Calculations on trigonal CdAl2HfO6 [P-3m1] (ε_biax = -1.5% in the (0001) plane) with PET-MAD-S 1.6 (machine-learned potential) yield an energy relative to the unstrained cell of 4.056 meV/atom and a mean in-plane stress, positive in tension of -3.918 GPa. Calculations on tetragonal FeRu [P4/mmm] (+1% strain along the [100] axis, no transverse cell relaxation) with SevenNet-l3i5 (machine-learned potential) yield a lowest optical phonon at the zone centre (negative if imaginary) of 92.91 cm⁻¹. Calculations on cubic perovskite CsMgF3 with PET-OMat-S (machine-learned potential) yield a volume of 15.4 Å³ per atom. With PBE, we obtain for NaCuInS3 [Imm2] a lattice constant a of 3.705 Å, a lattice constant b of 4.571 Å, a lattice constant c of 14.37 Å, a density of 4.061 g/cm³ and a mean distance to the nearest neighbour of 2.430 Å. With HSE06@PBE, we obtain for a sheet of MoSe2 an ionization potential of 5.47 eV. With MACE-MPA-0 (machine-learned potential), we obtain for WMoN2 [Pmm2] (-0.5% uniaxial strain along [001]) a volume of 9.8 Å³ per atom. With GW (G0W0@PBE), we obtain for trigonal GaAlN2 [P3m1] (ε_biax = -2% in the (0001) plane) a theoretical band gap of 3.97 eV. Calculations on monoclinic SnGe [Cm] with r²SCAN yield a volume of 29.0 Å³ per atom. Calculations on tetragonal InGa5Sc2N8 [P-42m] (+2% strain along the [001] axis, no transverse cell relaxation) with PBEsol yield a theoretical smallest direct gap of 1.906 eV. With PBE0@PBE, we obtain for rhombohedral NaTaS3 [R3m] (at p = 2 GPa) a theoretical band gap of 1.81 eV. Calculations on trigonal Te (+2% axial strain in the [1-100] direction) with PBE+D3(BJ) yield an energy relative to the unstrained cell of 1.160 meV/atom and a uniaxial stress, positive in tension of 0.575 GPa. Calculations on trigonal TiMoS2Se2 [P3m1] with PBE+D3(BJ) yield a lattice constant a of 3.285 Å, a lattice constant c of 12.18 Å, a density of 5.336 g/cm³ and a mean distance to the nearest neighbour of 2.451 Å. Calculations on KTi2CP [P4mm] with PBE (remark: doubtful: it includes the strain energy of another functional's geometry) yield a formation energy of -0.46 eV per atom. With r2SCAN+rVV10, we obtain for HfPtS2Se2 [Pm] a volume of 21.9 Å³ per atom. Calculations on orthorhombic TaNb [Cmmm] (sheared by +2.25% between the [010] and [001] axes) with PBEsol yield a mean distance to the nearest neighbour of 2.835 Å, a shortest distance from Ta to its first shell of neighbours of 2.835 Å and a longest distance from Ta to its first shell of neighbours of 2.842 Å. Calculations on Ba2YNbO6 [Fm-3m] with r²SCAN yield a volume of 15.1 Å³ per atom. In experiments on it, the volume is 14.99 Å³/atom (diffraction). Calculations on monoclinic Na6STeCl2 [C2] (constrained to the Ag6STeCl2 lattice) with PBE yield a mean distance to the nearest neighbour of 2.638 Å and a mean distance from the Na site to its first shell of neighbours of 2.960 Å. With r²SCAN, we obtain for tetragonal MnSi2 [I4/mcm] a volume of 12.3 Å³ per atom. With MACE-MPA-0 (machine-learned potential), we obtain for orthorhombic Ag2CuSn [Pmn21] (ε_biax = -0.8% in the (100) plane) a volume of 17.7 Å³ per atom. With PBE, we obtain for half-Heusler TaFeSb [F-43m] (+3% strain along the [110] axis, no transverse cell relaxation) a mean electron effective mass of 0.35 electron masses. Calculations on SiGe5P8 [Pm] (at 1.5 GPa) with PBEsol yield a volume of 21.6 Å³ per atom. With r²SCAN, we obtain for zinc-blende CdS [F-43m] a theoretical smallest direct gap of 1.516 eV. As measured, it has a band gap of 2.4 eV (zincblende, 300 K, direct). Calculations on a free-standing 2D crystal of MoS2 (biaxial strain ε∥ = +2%) with LAK yield an ionization potential of 5.98 eV. Calculations on rhombohedral perovskite GaLaO3 with PBE (remark: without LO-TO splitting) yield a highest zone-center phonon frequency of 663 cm⁻¹.